Computed values

## K2CuCoF6 [P4/mmm, #123]
r²SCAN+U results
magnetic moment at the Cu site: -0.75 μ_B
magnetic moment at the Co site: 2.63 μ_B

## Ti4Co5Al [P4/mmm, #123]
r2SCAN meta-GGA results
magnetic moment at the Al site: -0.05 μ_B

## GdCo2B2 [I4/mmm, #139]
r2SCAN meta-GGA results
magnetic moment at the Gd site: 7.06 μ_B
magnetic moment at the Co site: -0.07 μ_B
experimental value: ordered moment = 6.8 μB (for Gd, 6 K, neutron powder diffraction)

## Ni5PtAl2 [Pbam, #55]
r2SCAN meta-GGA results
magnetic moment at the Pt site: 0.09 μ_B

## CoNi12Ge3 [P4/mmm, #123]
r2SCAN meta-GGA results
magnetic moment at the Co site: 2.14 μ_B

## NiIrGe [Pnma, #62]
r2SCAN meta-GGA results
magnetic moment at the Ni site: 0.28 μ_B
magnetic moment at the Ir site: 0.09 μ_B

## Hf2V3Ga4 [P21/c]
r2SCAN meta-GGA results
magnetic moment at the Hf site: -0.12 μ_B

## Na2EuGe6O14 [C2, #5]
r2SCAN meta-GGA results
magnetic moment at the Eu site: 6.63 μ_B